Simulation summary

Within r²SCAN+D3(BJ), S (space group Cmcm) is found to have an average volume per atom of 23.7 Å^3/atom. As measured, S (Fddd) has a volume of 25.32 Å³/atom (diffraction).
Within HSE06, AlP (aluminum phosphide) (space group P4₂/mnm) (remark: doubtful: it includes the strain energy of another functional's geometry) is found to have a formation energy from the elements of -0.66 eV/atom. In the lab, AlP (F-43m) shows a formation enthalpy of -164.5 kJ/mol, or -0.8525 eV/atom (298 K, relative to white phosphorus).
Within HSE06, ZrSSe (space group C2/m) is found to have a calculated band gap of 1.07 eV. As measured, ZrSSe (alloy, P-3m1) has a band gap of 1.32 eV (optical absorption).
Mg2CdZnTe4 (space group Pmm2) (+1.12% shear strain between [010] and [100]) was studied in TASK, where its calculated band gap equals 2.90 eV.
Within PBEsol, Ba2AuSb (space group P4/mmm) is found to have an electrical resistivity at 300 K of 70.0 micro-ohm cm.
NaSe (space group P-1) (on the lattice of NaS) was studied in HSE06, where its average nearest-neighbor distance equals 2.587 Å and its average distance from the Se site to the atoms in its nearest-neighbour shell equals 2.400 Å.
hcp Cd was studied in r2SCAN, where its lowest ω_opt(Γ) (< 0 if imaginary) equals 35.73 cm-1, its phonon contribution to the basal-plane electrical resistivity at room temperature equals 10.04 micro-ohm cm, its c-axis electron-phonon resistivity at room temperature equals 15.52 micro-ohm cm, its electron-phonon coupling constant λ equals 0.665 and its electronic mean free path at room temperature equals 11.72 nm. Measurements on Cd (P63/mmc) find a resistivity of 6.8 μΩ cm (hexagonal, single crystal, in the basal plane, 293 K), a resistivity of 7.79 μΩ cm (hcp, along c, 298 K) and an electron–phonon coupling constant of 0.38 (hcp).
Ca₂MgSi₃ (calcium magnesium silicide) (space group R3̄m) was studied in HSE06, where its bulk modulus equals 59 GPa.